DFT results

PBEsol predicts that monoclinic SnSiGe$_8$C$_2$ (space group #8) has a calculated band-gap energy of 0.0 eV.
LDA predicts that a (110)-oriented surface of tetragonal MoN (space group #139) (6.0 Å thick) has a calculated band-gap energy of 0.0 eV. Experiment gives bulk MoN (phase not stated) a band gap of 0 eV (a metal, no gap).
PBE0@PBE gives a (100)-oriented surface of α-cristobalite SiO$_2$ (space group #92) (5.0 Å thick) a calculated band-gap energy of 8.5 eV. In the lab, bulk SiO2 (quartz, P3121) shows a band gap of 9.0 eV (approximate).
LDA predicts that the (001) surface of rock-salt RbBr (space group Fm-3m) (13.6 Å film) has a calculated band-gap energy of 4.5 eV. Experiment gives bulk RbBr (rocksalt, Fm-3m) a band gap of 7.4 eV.
HSE06@PBE gives monoclinic WSeS (space group #12) a calculated band-gap energy of 1.4 eV. As measured, WSeS (P3m1) has an optical gap of 1.84 eV (film, 1 layer, photoluminescence band centre).
PBE gives the (10-10) surface of wurtzite AlP (space group P63mc) (16.7 Å film) a calculated band-gap energy of 1.8 eV. As measured, bulk AlP (F-43m) has a band gap of 2.45 eV (300 K, indirect absorption edge).
PW91 gives a (11-20) film of GaAlN2 (about 8 Å thick) a calculated band-gap energy of 2.2 eV.
HSE06 predicts that a (11-20)-oriented surface of ferroelectric NbLiO$_3$ (space group #161) (10.3 Å thick) has a calculated band-gap energy of 4.5 eV. As measured, bulk NbLiO3 (R3c) has a band gap of 4.0 eV (approximate value).
r²SCAN predicts that a (10-10)-oriented surface of delafossite CuInO$_2$ (5.8 Å thick) has a calculated band-gap energy of 0.0 eV.
HSE06@PBE predicts that the (001) surface of monoclinic ZrO2 (space group P21/c) (5.2 Å film) has a calculated band-gap energy of 5.9 eV. Experiment gives bulk ZrO2 (P21/c) a band gap of 5.5 eV.
HSE06@PBE predicts that a sheet of 1T-HfSe2 (space group P-3m1) (2 layers) has a calculated band-gap energy of 1.2 eV. Experiment gives bulk HfSe2 (P-3m1) a band gap of 1.1 eV.
PBE gives rock-salt LiCl a calculated band-gap energy of 6.3 eV. Measurements on LiCl (Fm-3m) find an optical gap of 8.6 eV (lowest absorption peak).
rVV10 gives ScCl3 (space group R-3) a calculated band-gap energy of 3.6 eV.
PBE gives a (111)-oriented surface of cubic Ag (space group #225) (14.0 Å thick) a calculated band-gap energy of 0.0 eV. In the lab, bulk Ag (Fm-3m) shows a band gap of 0 eV (a metal, no gap).
HSE06@PBE gives a sheet of B2O3 (space group R-3c) (4 layers) a calculated band-gap energy of 6.8 eV. In the lab, bulk B2O3 (phase not stated) shows a band gap of 9.0 eV.
PBEsol predicts that a (110)-oriented surface of tetragonal NiRuSi$_2$ (space group #123) (4.1 Å thick) has a calculated band-gap energy of 0.0 eV.